DFT results

crystal; symmetry; method; volume [Å^3/atom]; experiment
monoclinic LiGdGe30Te24Se8; Cm; r2SCAN+rVV10; 26.3; -
hexagonal ordered GaSe0.5S0.5; P63mc; HSEsol; 23.7; -
rhombohedral Bi2S3 (bismuth sulfide); R-3m; r2SCANh; 27.3; Bi2S3 (Pnma): volume 25.11 Å³/atom (diffraction)
rhombohedral Bi11Te10Se4Cl6; R-3m; r2SCAN+rVV10; 32.6; -
V2GaC MAX phase; -; r2SCAN meta-GGA; 11.8; -
rhombohedral Sc3TiAs4; R-3m; r2SCAN meta-GGA; 19.6; -
orthorhombic Sr4SiTeSe; Pnma; r2SCAN+rVV10; 34.4; -
rhombohedral HgSn10As30; R-3m; r2SCAN+rVV10; 24.7; -